DFT results

Ca2 Fe1 Mg1 O12 Si4 (#5)
functional: HSE06
high-frequency relative permittivity: 2.89
refractive index (RI): 1.70
birefringence: 0.031
below-bandgap Fresnel reflectance: 0.067
electronic part of the polarisability (α_el): 20.6 Å³ per formula unit

Cr1 La1 O6 Sb1 (#9)
functional: HSE06
high-frequency relative permittivity: 4.19
refractive index (RI): 2.05
birefringence: 0.168
below-bandgap Fresnel reflectance: 0.118
electronic part of the polarisability (α_el): 14.8 Å³ per formula unit

eveite Mn2(AsO4)(OH)
functional: HSE06
high-frequency relative permittivity: 2.94
refractive index (RI): 1.71
birefringence: 0.039
below-bandgap Fresnel reflectance: 0.069
electronic part of the polarisability (α_el): 11.0 Å³ per formula unit
measured: refractive index = 1.715 (eveite, at 589 nm, orthorhombic crystal), size of the birefringence = 0.032 (eveite, at 589 nm)

MgZnSeS (R3m)
functional: r²SCAN
high-frequency relative permittivity: 4.94
ε_ionic: 2.85
refractive index (RI): 2.22
birefringence: 0.070
below-bandgap Fresnel reflectance: 0.144
electronic part of the polarisability (α_el): 12.3 Å³ per formula unit

Ba2 O2 Ru1 Se2 (#12)
functional: HSE06
high-frequency relative permittivity: 6.97
refractive index (RI): 2.64
birefringence: 0.713
below-bandgap Fresnel reflectance: 0.203
electronic part of the polarisability (α_el): 24.7 Å³ per formula unit

C18H12N6O4Zn (#5)
functional: r2SCAN and r2SCAN+rVV10
high-frequency relative permittivity: 2.87
refractive index (RI): 1.70
birefringence: 0.311
below-bandgap Fresnel reflectance: 0.067
electronic part of the polarisability (α_el): 38.5 Å³ per formula unit
highest polar longitudinal optical phonon frequency: 3232 1/cm

As2 K4 Zn1 (#166)
functional: HSE06
high-frequency relative permittivity: 4.43
refractive index (RI): 2.10
birefringence: 0.296
below-bandgap Fresnel reflectance: 0.126
electronic part of the polarisability (α_el): 31.8 Å³ per formula unit

Mo1 S2 Se6 W3 (#156)
functional: r2SCAN and r2SCAN+rVV10
high-frequency relative permittivity: 11.8
ε_ionic: 0.15
refractive index (RI): 3.44
birefringence: 1.331
below-bandgap Fresnel reflectance: 0.301
electronic part of the polarisability (α_el): 44.8 Å³ per formula unit

thulium formate (#160)
functional: HSE06
high-frequency relative permittivity: 2.88
refractive index (RI): 1.70
birefringence: 0.017
below-bandgap Fresnel reflectance: 0.067
electronic part of the polarisability (α_el): 10.9 Å³ per formula unit

triclinic bismuth tantalate
functional: r²SCAN
high-frequency relative permittivity: 5.57
ε_ionic: 46.9
refractive index (RI): 2.36
birefringence: 0.108
below-bandgap Fresnel reflectance: 0.164
electronic part of the polarisability (α_el): 11.8 Å³ per formula unit

Fe2 O7 P1 V1 (#8)
functional: r2SCAN+U and HSE06
remark: has imaginary modes
high-frequency relative permittivity: 4.24
refractive index (RI): 2.06
birefringence: 0.157
below-bandgap Fresnel reflectance: 0.120
electronic part of the polarisability (α_el): 15.8 Å³ per formula unit
highest polar longitudinal optical phonon frequency: 1142 1/cm

Cs2 Cu1 Nb1 Se4 (#70)
functional: HSE06
high-frequency relative permittivity: 4.43
refractive index (RI): 2.10
birefringence: 0.332
below-bandgap Fresnel reflectance: 0.126
electronic part of the polarisability (α_el): 33.5 Å³ per formula unit

NH4CdCl3-type rubidium lead iodide
functional: HSE06
high-frequency relative permittivity: 4.51
refractive index (RI): 2.12
birefringence: 0.141
below-bandgap Fresnel reflectance: 0.129
electronic part of the polarisability (α_el): 27.2 Å³ per formula unit
measured: RbPbI3 (Pnma): electronic permittivity = 4.82 (film, refractive index from interference)

K1 Na2 O9 P3 (#2)
functional: r²SCAN
high-frequency relative permittivity: 2.30
ε_ionic: 3.65
refractive index (RI): 1.52
birefringence: 0.026
below-bandgap Fresnel reflectance: 0.042
electronic part of the polarisability (α_el): 14.3 Å³ per formula unit

TiGeVO6 (P42nm)
functional: r2SCAN+U and HSE06
high-frequency relative permittivity: 5.71
refractive index (RI): 2.39
birefringence: 0.129
below-bandgap Fresnel reflectance: 0.168
electronic part of the polarisability (α_el): 13.0 Å³ per formula unit
highest polar longitudinal optical phonon frequency: 847 1/cm

orthorhombic potassium thiocyanate
functional: r²SCAN
high-frequency relative permittivity: 2.76
ε_ionic: 2.86
refractive index (RI): 1.66
birefringence: 0.219
below-bandgap Fresnel reflectance: 0.062
electronic part of the polarisability (α_el): 7.40 Å³ per formula unit
measured: refractive index = 1.66 (at 589 nm)